DFT results

| crystal | symmetry | case | method | remark | volume [Å^3/atom] | lab value |
|---|---|---|---|---|---|---|
| In2S2Te | R3m | -0.75% uniaxial strain along [0001] | rev-vdW-DF2 | - | 25.2 | - |
| C11H20N2O3 | P1 | - | rVV10 | - | 8.2 | volume 8.64 Å³/atom (298 K, diffraction) |
| SrVO2H | P4/mmm | - | SevenNet-l3i5 (machine-learned potential) | - | 12.0 | - |
| La4NiPt3Sn2 | Cm | -1% biaxial strain in the (010) plane | SevenNet-l3i5 (machine-learned potential) | doubtful: it relaxed to a cell whose proportions differ from the given one's by over 8% | 24.7 | - |
| Ta7Fe | I4/mmm | - | DFT-PBEsol | - | 16.6 | - |
| TaV2Si6 | C222 | under 2.5 GPa pressure | SG4 | - | 13.0 | - |
| Cd5S3SeTe | R3m | at 2 GPa | DFT-r2SCAN | - | 21.8 | - |
| W3MoCu2Al10 | P4/mmm | - | EAM (force field) | - | 16.1 | - |
| CuNb | Pm-3m | - | MACE-MPA-0 (machine-learned potential) | - | 15.2 | - |
| Sc2MnCuPb4 | Amm2 | - | DFT-PBEsol | - | 21.7 | - |
| MnPb3S2Te2 | R-3m | - | PET-OMat-S (machine-learned potential) | - | 28.2 | - |
| MgCd4S4Te | R3m | +1.2% [0001] uniaxial strain | DFT-HSE06 | - | 26.8 | - |
| TiV2CrC4 | R3m | +0.75% biaxial strain parallel to (0001) | PET-OMat-S (machine-learned potential) | - | 9.2 | - |
| tin carbide | P3m1 | - | DFT-r2SCAN | - | 16.8 | - |
| ZrAuSb | Pnma | - | DFT-r2SCAN | - | 21.5 | - |
| Cr6PdGa | Pm-3 | - | DFT-r2SCAN | - | 12.0 | - |